magnesium hafnate [Pnma] / r2SCAN+SOC / r2SCAN-calculated gap including spin-orbit effects: 5.14 eV
C₁₁H₁₅ClN₄O [P1̄] / r2SCAN+SOC / r2SCAN-calculated gap including spin-orbit effects: 3.22 eV
C₁₄H₁₈Cl₂N₂O₂ [P1̄] / r2SCAN+SOC / r2SCAN-calculated gap including spin-orbit effects: 3.54 eV
SrAl₂As₂ [R3̄m] / r2SCAN+SOC / r2SCAN-calculated gap including spin-orbit effects: 0.36 eV
Sr₂(AsO₄)Br [Pbcm] / r2SCAN+SOC / r2SCAN-calculated gap including spin-orbit effects: 4.43 eV
BaGaBi [P3m1] / r2SCAN+SOC / r2SCAN-calculated gap including spin-orbit effects: 0.00 eV
CaMg₂WO₆ [R3] / r2SCAN+SOC / r2SCAN-calculated gap including spin-orbit effects: 3.66 eV
CsGeP [P6₃mc] / r2SCAN+SOC / r2SCAN-calculated gap including spin-orbit effects: 0.44 eV
Rb₃AcBi₂O₆ [P3̄m1] / r2SCAN+SOC / r2SCAN-calculated gap including spin-orbit effects: 3.31 eV
K3NbO(AsO4)2 [Pnma] / r2SCAN+SOC / r2SCAN-calculated gap including spin-orbit effects: 3.82 eV
diantimony trioxide [Pccn] / r2SCAN+SOC / r2SCAN-calculated gap including spin-orbit effects: 2.65 eV; vs measured: band gap = 3.32 eV (powder, UV-Vis diffuse reflectance)
K₂TiMo₃O₁₂ [R3̄m] / r2SCAN+SOC / r2SCAN-calculated gap including spin-orbit effects: 2.23 eV
C₁₂H₇N₃OS [Cc] / r2SCAN+SOC / r2SCAN-calculated gap including spin-orbit effects: 3.13 eV
Li13P4N10Cl3 [Fm-3m] / r2SCAN+SOC / r2SCAN-calculated gap including spin-orbit effects: 4.22 eV
ordered SiTe₁.₅S₀.₅ [Cm] / r2SCAN+SOC / r2SCAN-calculated gap including spin-orbit effects: 0.90 eV
CsAuI₂ [C2/m] / r2SCAN+SOC / r2SCAN-calculated gap including spin-orbit effects: 2.96 eV
Al₅C₃N [P6₃/mmc] / r2SCAN+SOC / r2SCAN-calculated gap including spin-orbit effects: 1.84 eV; vs measured: Al5C3N (alloy, P63/mmc): band gap = 2.2 eV
CsK₂At₃ [P3̄m1] / r2SCAN+SOC / r2SCAN-calculated gap including spin-orbit effects: 2.81 eV
Rb₂Ag₂BaCl₆ [C2/m] / r2SCAN+SOC / r2SCAN-calculated gap including spin-orbit effects: 3.47 eV
In₂RuI₈ [C2/m] / r2SCAN+SOC / r2SCAN-calculated gap including spin-orbit effects: 1.16 eV
AgSn2BrCl4 [C2/m] / r2SCAN+SOC / r2SCAN-calculated gap including spin-orbit effects: 2.69 eV
Zn₂Ti₃O₈ [R3̄m] / r2SCAN+SOC / r2SCAN-calculated gap including spin-orbit effects: 2.38 eV
C12H11N2O8V [P21/m] / r2SCAN+SOC / r2SCAN-calculated gap including spin-orbit effects: 2.41 eV
zinc thioaluminate [I4̄] / r2SCAN+SOC / r2SCAN-calculated gap including spin-orbit effects: 3.67 eV; vs measured: ZnAl2S4 (layered hexagonal): band gap = 4.36 eV